BaLa₂Ga₂As₄ in P2₁/c; DFT (r2SCAN); cell volume per atom: 27.9 Å3/atom
Ga₂Ge₇ in R3̄m; DFT (r2SCAN); cell volume per atom: 22.6 Å3/atom
In₃C in Pmma; DFT (r2SCAN); cell volume per atom: 22.6 Å3/atom
Cu3O4 in P-1; r2SCAN+rVV10; cell volume per atom: 10.8 Å3/atom
NaTa₂Se in P4/nmm, spin polarisation off; DFT (r2SCAN); cell volume per atom: 21.0 Å3/atom
BaNb2Co2As4 in Amm2; DFT (r2SCAN); cell volume per atom: 20.7 Å3/atom
ZrFeSi in Pnma, spin polarisation off; DFT (r2SCAN); cell volume per atom: 14.7 Å3/atom
ZnHfWO6 in P-421m; r2SCANh; cell volume per atom: 11.5 Å3/atom
CrNbRuSe₆ in R3m; r2SCAN+rVV10; cell volume per atom: 21.2 Å3/atom
MgNi₅As₄ in P4₁; r2SCAN+rVV10; cell volume per atom: 14.2 Å3/atom
Hf4MnCo3 in Im-3m; r2SCAN+rVV10; cell volume per atom: 15.6 Å3/atom
Nd₂Tb₄O₈(O₂) in C2/m; DFT (r2SCAN); cell volume per atom: 13.9 Å3/atom
Cs₃Mn₃InAsF₉ in C222; DFT (r2SCAN); cell volume per atom: 17.6 Å3/atom
MoBe3 in R-3m; DFT (r2SCAN); cell volume per atom: 9.6 Å3/atom
MgPtSn₂ in Cmcm; DFT (r2SCAN); cell volume per atom: 21.4 Å3/atom
CuInAlTe₄ in I4̄; r2SCAN+rVV10; cell volume per atom: 30.6 Å3/atom
Hf12W3Ir49 in Fm-3m; DFT (r2SCAN); cell volume per atom: 15.1 Å3/atom
Sn₃SiO₅ in Pnma; r2SCAN+rVV10; cell volume per atom: 16.8 Å3/atom
DyFeC in P4₂/mmc; DFT (r2SCAN); cell volume per atom: 15.8 Å3/atom
LaPd₂VO₆ in P1̄; DFT (r2SCAN); cell volume per atom: 14.4 Å3/atom
Cu3NiO4 in Pmma; r2SCAN+U; cell volume per atom: 10.0 Å3/atom
AgSbTeSe in P3m1; r2SCAN+rVV10; cell volume per atom: 28.4 Å3/atom
β-boric oxide; r2SCANh; cell volume per atom: 7.4 Å3/atom; vs measured: B2O3 (P3121): volume = 9.05 Å³/atom (diffraction)
Sc₃O₄Br in P2₁/m; DFT (r2SCAN); cell volume per atom: 15.0 Å3/atom
Cr₂SnSe₅ in P1̄; r2SCAN+rVV10; cell volume per atom: 22.4 Å3/atom
Fe₂NbSb in Pmn2₁, spin polarisation off; r2SCAN+rVV10; cell volume per atom: 14.5 Å3/atom
ScC₃N₅ in P2₁/c; r2SCAN+rVV10; cell volume per atom: 9.5 Å3/atom
ScSnSbS₅ in Pnma; r2SCAN+rVV10; cell volume per atom: 24.0 Å3/atom
Bi₄Tc₃O₁₂ in Aea2; hybrid DFT (HSE06); cell volume per atom: 13.3 Å3/atom
Cu₆RuO₈ in P1̄; DFT (r2SCAN); cell volume per atom: 11.2 Å3/atom
SrMgPF in P6₃mc; DFT (r2SCAN); cell volume per atom: 21.0 Å3/atom
YPaO₄ in I4₁/amd; DFT (r2SCAN); cell volume per atom: 12.9 Å3/atom